DFT results

Crystal & Space group & Case & Method & Remark & Result & experimental value \\
\hline
alpha-quartz silica & - & pressurized to 5 GPa & Vashishta (force field) & without LO-TO splitting & highest zone-center phonon frequency 660 cm⁻¹ & SiO2 (P3221) at ambient pressure: highest zone-centre phonon 1157 cm⁻¹ (1.5 K, infrared reflectivity fit) \\
HfTi2VO8 & #47 & shear strain of +5.4% between the [010] and [001] directions & PBE+U & - & net magnetic moment 0.1 μB per atom & - \\